## Cd6S2SeTe3 (P3m1), -0.8% biaxial strain in the (10-10) plane
SOGGA11 results
atomic volume: 33.4 Å3/atom

## theta-tantalum nitride
DFT-PBEsol results
atomic volume: 10.6 Å3/atom
measured: volume 10.78 Å³/atom (diffraction)

## ZrSn2S4Se2 (C2/m, monoclinic), (001)-plane biaxial strain: +1.5%
HSE06+D3 results
atomic volume: 24.9 Å3/atom

## In3Al2Sb3As2 (Cm, monoclinic), at 1 gigapascals
DFT-PBEsol results
atomic volume: 29.0 Å3/atom